| compound | space group | system | method | remark | result | experimental value |
|---|---|---|---|---|---|---|
| InAl4Sb5 | Imm2 | - | PBEsol | - | ΔE$_{f}$ -0.12 eV atom⁻¹ | - |
| Co$_{2}$NiPtAl$_{4}$ | Pmm2, no. 25 | - | r2SCAN | doubtful | incompressibility 181 GPa | - |
| K$_{4}$CuAgSbBi | Cm, no. 8 | +1.5% axial strain in the [001] direction | r2SCAN | - | electron effective mass 0.32 m0 | - |
| C8H6I4 | P-1 | - | HSE06+D3(BJ) | - | computed direct gap E$_{g}$,dir 3.477 eV; direction-averaged hole mass m$_{h}$ (harmonic mean) 1.165 m0 | - |
| Pb$_{4}$Si$_{7}$C | P3m1, no. 156 | - | LDA | - | DOS within ~0.4 eV of E$_{F}$ 0.215 states/eV per atom | - |
| Sr2CoNbO6 | Fm-3m | - | LDA | - | computed direct gap E$_{g}$,dir 0.378 eV | - |
| CrPd$_{8}$ | I4/mmm, no. 139 | collinear AFM, moments changing sign from one (101) plane to the next | HSE06 | - | DOS within ~0.4 eV of E$_{F}$ 0.598 states/eV per atom; spin polarization near E$_{F}$ -45.75 %; largest single-site spin moment (m$_{max}$) 3.579 Bohr magnetons | - |
| AlGa2N2P | P3m1 | - | MACE-MPA-0 (machine-learned potential) | - | lowest zone-center optical phonon frequency (negative if imaginary) 88.00 cm-1 | - |
| C3H7SbO2 | P-1 | - | vdW-DF2 | doubtful: it includes the strain energy of another functional's geometry | ΔE$_{f}$ -0.29 eV atom⁻¹ | - |
| Cu3CoPt2Ni2 | Pmmm | - | PBEsol | - | ΔE$_{f}$ -0.03 eV atom⁻¹ | - |
| Cd$_{2}$In$_{3}$MnS$_{8}$ | R$\bar{3}$m, no. 166 | - | SevenNet-l3i5 (machine-learned potential) | - | ΔE$_{f}$ -0.59 eV atom⁻¹ | - |
| MnGeSe4 | C2/m | - | r2SCAN+rVV10 | - | ⟨d$_{NN}$⟩ (Se site, 3-fold coordination) 2.516 angstrom | - |
| Ti5Mo4Co | P4/mmm | - | r2SCAN | - | average volume per atom 15.2 Å³/atom | - |
| EuFCl | P4/nmm, no. 129 | +2% axial strain in the [001] direction | PBEsol | - | average transverse strain -0.711 % | - |
| W$_{18}$O$_{49}$ | P2/m, no. 10 | under biaxial strain of +1.5% in the (001) plane, other dimensions fixed | r2SCAN+SOC | - | DOS within ~0.4 eV of E$_{F}$ 0.189 states/eV per atom; energy difference ΔE with respect to the unstrained lattice 10.30 meV atom⁻¹; ⟨σ$_{∥}$⟩ (tension positive) 8.091 GPa | - |
| Cu2CdGeTe4 | I-42m | - | r2SCAN | - | a 6.184 angstrom; lattice constant c 12.00 angstrom; D$_{calc}$ 5.953 g/cm³; mean nearest-neighbour distance 2.614 angstrom | a = 6.114 Å (tetragonal, XRD), density = 6.05 g/cm³ (tetragonal) |
| RbTe | Pbam, no. 55 | +0.8% axial strain in the [100] direction | PBEsol | - | computed direct gap E$_{g}$,dir 0.943 eV | - |
| TiCo$_{4}$Al$_{3}$ | I4/mmm, no. 139 | at 3 GPa | PET-OMat-S (machine-learned potential) | - | average volume per atom 11.8 Å³/atom | - |
| VMn3Se6 | R-3 | +1.6% biaxial strain in the (0001) plane, other dimensions held | PBEsol | - | net spin moment 0.99 μB/atom | - |
| Ag$_{2}$Cu$_{5}$ | I4/mmm, no. 139 | initial space group I4/mmm | PBEsol | - | ΔE$_{f}$ 0.05 eV atom⁻¹ | - |
| NbMoWPt$_{2}$Si$_{6}$ | P1, no. 1 | P1-type order, 0% pairs of dissimilar atoms | PBEsol | - | ΔE$_{f}$ -0.40 eV atom⁻¹ | - |
| Ba3CaGe2O8 | P-3m1 | - | HSE06 | - | ΔE$_{f}$ -2.63 eV atom⁻¹ | - |
| NbMo$_{2}$C$_{2}$ | R$\bar{3}$m, no. 166 | - | PBEsol+DMFT | - | highest long-lived on-site d-electron moment in the paramagnetic (PM) phase 0.127 Bohr magnetons; maximum equal-time d-shell moment 1.755 Bohr magnetons; quasiparticle mass enhancement factor m*/m$_{b}$ 1.106 | - |
| NbV$_{3}$Mo$_{2}$Si$_{2}$ | Pmm2, no. 25 | +0.5% axial strain in the [010] direction | HSE06 | - | computed electronic band gap 0.00 eV | - |
| Ta$_{3}$VCo$_{2}$ | Fmm2, no. 42 | +1.5% strain along the [001] axis, no transverse cell relaxation | optB88-vdW | - | computed electronic band gap 0.00 eV | - |
| SnTiSe$_{4}$ | C2/m, no. 12 | - | r2SCAN+rVV10 | - | average volume per atom 24.5 Å³/atom | - |
| D022 NbNi$_{3}$ | - | - | RPA@r2SCAN | - | ΔE$_{f}$ -0.26 eV atom⁻¹ | NbNi3 (Pmmn): formation enthalpy = -127.2 kJ/mol, or -0.3296 eV/atom (powder, calorimetry) |
| Nb$_{2}$CoAl$_{3}$ | R$\bar{3}$m, no. 166 | - | MACE-MPA-0 (machine-learned potential) | - | ΔE$_{f}$ -0.46 eV atom⁻¹ | - |
| YGeSi | Cmcm, no. 63 | - | WC | - | average volume per atom 20.3 Å³/atom | - |
| Sr$_{3}$Ga$_{2}$As$_{4}$ | C2/c, no. 15 | under biaxial strain of -0.8% in the (100) plane | PBEsol | - | direction-averaged hole mass m$_{h}$ (harmonic mean) 0.201 m0; energy difference ΔE with respect to the unstrained lattice 1.197 meV atom⁻¹; ⟨σ$_{∥}$⟩ (tension positive) -0.811 GPa | - |
| ScPt7 | Fm-3m | - | PBEsol | - | ΔE$_{f}$ -0.52 eV atom⁻¹ | - |
| TiSiC$_{2}$ | P6$_{3}$mc, no. 186 | constrained to the HfSiC$_{2}$ lattice | GW (G₀W₀@PBEsol) | - | computed electronic band gap 1.66 eV | - |